Simulation summary

Bi2NbTaTi2 (P4mm, tetragonal) (1/1 superlattice) was studied in SevenNet-0 (machine-learned potential), where its formation energy equals 0.04 eV per atom.
Li3AgH4Se2S2 (P1) (1 + 1 superlattice) was studied in DFT-HSE06, where its formation energy equals -0.63 eV per atom.
Within DFT-HSE06, Sn2Ir2SeS (P-1, triclinic) (4/4 superlattice) is found to have a formation energy of -0.54 eV per atom.
AgAuIn4 (P-3m1) (4 + 4 superlattice) was studied in DFT-PBEsol, where its formation energy equals -0.05 eV per atom.
Within DFT-r2SCAN, AlPd2Ca (Pmmn, orthorhombic) is found to have a formation energy of -0.79 eV per atom.
ζ′-SnAu5 was studied in DFT-PBEsol, where its formation energy equals -0.06 eV per atom. In experiments on it, the formation enthalpy is -34.8 kJ/mol (ζ′, hcp).
Within r2SCAN+D3(BJ), chalcopyrite TlCuSe2 (remark: doubtful: it includes the strain energy of another functional's geometry) is found to have a formation energy of -0.28 eV per atom. As measured, it has a formation enthalpy of -97.22 kJ/mol (298 K, EMF with liquid electrolyte).
Ca2LaScCu2Se6 (P-1) (2 + 2 superlattice) was studied in LAK (remark: doubtful: it includes the strain energy of another functional's geometry), where its formation energy equals -1.59 eV per atom.
VTa2 (P4/mmm, tetragonal) was studied in AM05 (remark: doubtful: it includes the strain energy of another functional's geometry), where its formation energy equals 0.04 eV per atom.
Within DFT-PBEsol, AlNb (P4/mmm, tetragonal) is found to have a formation energy of -0.28 eV per atom.
MgGeAs2 (I-42d, tetragonal) was studied in DFT-PBEsol, where its formation energy equals -0.23 eV per atom.
Within DFT-PBEsol, Fe4Mn2SiGe (P4/mmm, tetragonal) (2/2 superlattice) is found to have a formation energy of -0.22 eV per atom.
NiSiGe (P4/nmm, tetragonal) (1/1 superlattice) was studied in DFT (LDA), where its formation energy equals -0.34 eV per atom.
Within DFT-PBEsol, Co4Ag2AlSn (P4/mmm) (2 + 2 superlattice) is found to have a formation energy of 0.12 eV per atom.
Within DFT-PBEsol, PbCaSr (Pnma, orthorhombic) is found to have a formation energy of -0.63 eV per atom.
AlSe (I4/mmm, tetragonal) was studied in AM05 (remark: doubtful: it includes the strain energy of another functional's geometry), where its formation energy equals -0.51 eV per atom.
Within DFT-PBEsol, PdIr2CoSi4 (Pm, monoclinic) is found to have a formation energy of -0.71 eV per atom.
D022 Pd3Nb (I4/mmm, tetragonal) was studied in DFT-r2SCAN, where its formation energy equals -0.45 eV per atom.
Within mBEEF, NiAuCuIn (P42/mmc) (remark: doubtful: it includes the strain energy of another functional's geometry) is found to have a formation energy of -0.12 eV per atom.
Within PET-MAD-S 1.6 (machine-learned potential), InCuSeS (Pmm2, orthorhombic) (1/1 superlattice) is found to have a formation energy of -0.60 eV per atom.
Within DFT-PBEsol, MoVHf8 (P2/m, monoclinic) (1/1 superlattice) is found to have a formation energy of 0.08 eV per atom.
CuNiZn2Ge (P2/c) (2 + 2 superlattice) was studied in DFT-PBEsol, where its formation energy equals -0.15 eV per atom.
PtIrSi2 (Pmc21, orthorhombic) (3/3 superlattice) was studied in DFT-HSE06, where its formation energy equals -0.88 eV per atom.
RbCsH2Te2 (P21/m, monoclinic) (2/2 superlattice) was studied in DFT (LDA) (remark: doubtful: it includes the strain energy of another functional's geometry), where its formation energy equals -0.61 eV per atom.